Simulation summary

At the hybrid DFT (HSE06) level, Ca3Al2As4 [Pnnm, #58] shows a theoretical least direct gap of 1.41 eV and a theoretical band gap with spin-orbit coupling of 1.33 eV.

At the hybrid DFT (HSE06) level, SrCa3N2F2 [P-4m2, #115] shows a theoretical least direct gap of 2.07 eV, a theoretical band gap with spin-orbit coupling of 2.07 eV, a density of 3.42 g/cm³ and an energy above competing phases of 31 meV/atom.

According to hybrid DFT (HSE06), AgSbO3 [Pn-3, #201] has a theoretical least direct gap of 1.98 eV. Experiment gives AgSbO3 (Fd-3m) an optical gap of 2.3 eV (at room temperature, by spectroscopic ellipsometry, on a polished pressed pellet).

At the hybrid DFT (HSE06) level, Ag3VTe4 [P-43m, #215] shows a theoretical least direct gap of 1.35 eV and a theoretical band gap with spin-orbit coupling of 1.09 eV.

At the hybrid DFT (HSE06) level, CuAu-ordered Ga2SbAs [P-4m2] shows a theoretical least direct gap of 0.66 eV and a theoretical band gap with spin-orbit coupling of 0.45 eV. When GaAs0.5Sb0.5 (alloy, F-43m) is measured, the band gap is 0.81 eV.

According to hybrid DFT (HSE06), InGaN2 [Pna21] has a theoretical least direct gap of 1.72 eV and a theoretical band gap with spin-orbit coupling of 1.72 eV. Experimentally, In0.5Ga0.5N (alloy, wurtzite, P63mc) has a band gap of 1.75 eV (film, 295 K, optical absorption).

At the hybrid DFT (HSE06) level, BeP2 [C2/c, #15] shows a theoretical least direct gap of 1.64 eV.

According to hybrid DFT (HSE06), SrHg3Ti4O12 [Im-3] has a theoretical least direct gap of 3.06 eV and a theoretical band gap with spin-orbit coupling of 2.98 eV.

At the DFT (r2SCAN) level, Bi2O3 [I2_13, #199] shows a theoretical least direct gap of 2.64 eV. In experiments on Bi2O3 (β, tetragonal, P-421c), the band gap is 2.58 eV.

At the hybrid DFT (HSE06) level, Ge3B7As3N7 [P-3, #147] shows a theoretical least direct gap of 2.02 eV and a theoretical band gap with spin-orbit coupling of 1.69 eV.

According to hybrid DFT (HSE06), CrSi2N4 [R3m, #160] has a theoretical least direct gap of 1.70 eV.

At the hybrid DFT (HSE06) level, delafossite CuGaO2 [R-3m, #166] shows a theoretical least direct gap of 3.88 eV. Measurements on CuGaO2 (Pna21) find an optical gap of 1.47 eV (at an unstated temperature, by diffuse reflectance, on a powder).

According to DFT (r2SCAN), TiGeO4 [P2/c, #13] has a theoretical least direct gap of 3.00 eV.

According to r²SCANh, wurtzite-derived Mg2SbN3 has a theoretical least direct gap of 2.71 eV, a theoretical band gap with spin-orbit coupling of 2.71 eV, a density of 4.39 g/cm³ and an energy above competing phases of 6 meV/atom.

At the hybrid DFT (HSE06) level, Zn3BeS4 [Pmn2_1, #31] shows a theoretical least direct gap of 4.09 eV.

According to hybrid DFT (HSE06), Cs3K(TeO3)2 [P-1, #2] has a theoretical least direct gap of 4.66 eV.

At the hybrid DFT (HSE06) level, Ca2C3 [Pa-3, #205] shows a theoretical least direct gap of 2.98 eV.

According to hybrid DFT (HSE06), Ca3Gd9Al13Si7O44N4 [C2, #5] has a theoretical least direct gap of 4.17 eV.

According to hybrid DFT (HSE06), Rb2GdScO4 [P2/c, #13] has a theoretical least direct gap of 4.81 eV and a theoretical band gap with spin-orbit coupling of 4.76 eV.

According to hybrid DFT (HSE06), Zr2GeO6 [C2/c] has a theoretical least direct gap of 5.66 eV.

According to r²SCAN+U, spessartine garnet Mn3Al2Si3O12 has a theoretical least direct gap of 4.45 eV.

According to hybrid DFT (HSE06), MnV2Se3 [P-6m2, #187] has a theoretical least direct gap of 2.20 eV and a theoretical band gap with spin-orbit coupling of 2.17 eV.

According to hybrid DFT (HSE06), hexagonal SrNiO3 [P63/mmc] has a theoretical least direct gap of 3.21 eV and a theoretical band gap with spin-orbit coupling of 3.04 eV.

According to hybrid DFT (HSE06), NaCl-type BaO has a theoretical least direct gap of 3.32 eV and a theoretical band gap with spin-orbit coupling of 3.28 eV. Experimentally, it has a smallest direct gap of 3.98 eV (NaCl type, single crystal, 2 K, direct gap at X point) and a band gap of 3.9 eV.